Calculated properties

Q: What does HSE06 give for PtIr3 (Cmmm)?
A: The calculated electronic band gap is 0.00 eV.

Task: estimate the PBEsol result for HgLi$_2$SeSnTe$_3$ (Cm) ([010] axis strained uniaxially by +2.4%).
Answer: calculated electronic band gap 0.35 eV

Task: estimate the HSE06 result for chalcopyrite MgP$_2$Si.
Answer: calculated electronic band gap 2.01 eV
As measured, it has a band gap of 2.34 eV (chalcopyrite, UV-vis-NIR transmittance).

Task: estimate the HSE06 result for Pb4PBiO (I4mm) (on the lattice of Ba4PBiO).
Answer: calculated electronic band gap 0.42 eV

Task: estimate the PBEsol result for LaPd$_4$Rh$_2$ (I4/mmm).
Answer: calculated electronic band gap 0.00 eV

Task: estimate the HSE06 result for SnSTe (I212121) (-2% uniaxial strain along [100]).
Answer: calculated electronic band gap 1.83 eV

Task: estimate the r²SCAN result for SrZnAg (P-6m2).
Answer: calculated electronic band gap 0.00 eV

Task: estimate the r²SCAN result for AuHfInIr (F$\bar{4}$3m).
Answer: calculated electronic band gap 0.00 eV

Task: estimate the PBEsol+DMFT result for AsRhS (P2$_1$3).
Answer: calculated electronic band gap 1.55 eV
In experiments on AsRhS (phase not stated), the band gap is 1.2 eV.

Q: What does r2SCAN0 give for MgS$_3$Zn$_2$ (I$\bar{4}$m2) (under +0.75% shear between [001] and [110])?
A: The calculated electronic band gap is 4.64 eV.

Q: What does DD-RSH-CAM give for BeHgS$_4$Zn$_2$ (R3m) ([1$\bar{1}$00] axis strained uniaxially by -1.5%)?
A: The calculated electronic band gap is 2.41 eV.

Task: estimate the HSE06 result for AlZn$_3$ (P$\bar{1}$).
Answer: calculated electronic band gap 0.00 eV

Q: What does OFR2 give for MoSi$_2$V$_5$ (P$\bar{4}$m2)?
A: The calculated electronic band gap is 0.00 eV.

Task: estimate the HSE06 result for B$_2$In$_3$P$_2$Sb$_3$ (R3m).
Answer: calculated electronic band gap 0.00 eV

Task: estimate the r²SCAN result for CdS$_4$Te$_2$Zn$_5$ (Cm).
Answer: calculated electronic band gap 1.35 eV

Task: estimate the evGW@r2SCAN result for MgMn$_5$SSe$_5$ (Cm) (fixed Ca$_5$MgSSe$_5$ cell).
Answer: calculated electronic band gap 1.75 eV

Q: What does r2SCANh give for RbLaIn2Cl6 (R3) (+0.8% biaxial strain in the (10-10) plane)?
A: The calculated electronic band gap is 4.48 eV.

Q: What does rev-vdW-DF2 give for L21 GeRu$_2$Ti?
A: The calculated electronic band gap is 0.00 eV.

Q: What does DD-PBE0 give for zircon-type HfO$_4$Si?
A: The calculated electronic band gap is 8.23 eV.
In the lab, HfO4Si (amorphous) shows a band gap of 6.0 eV.

Task: estimate the HSE06+D3(BJ) result for CuC$_2$NH$_2$Br (P$\bar{1}$).
Answer: calculated electronic band gap 2.21 eV

Q: What does HSE06 give for AlIn$_3$N$_4$ (R3m)?
A: The calculated electronic band gap is 1.13 eV.

Task: estimate the r²SCAN result for CaSe (P6$_3$/mmc).
Answer: calculated electronic band gap 2.89 eV
In experiments on CaSe (NaCl structure, Fm-3m), the band gap is 3.85 eV (2 K, indirect, X-Gamma).

Q: What does DD-r2SCANH give for Ba$_2$Bi$_2$O$_2$Se$_3$ (C2/m)?
A: The calculated electronic band gap is 2.19 eV.

Q: What does HSE06 give for Zr3Pt2NiGa3 (P-62m)?
A: The calculated electronic band gap is 0.00 eV.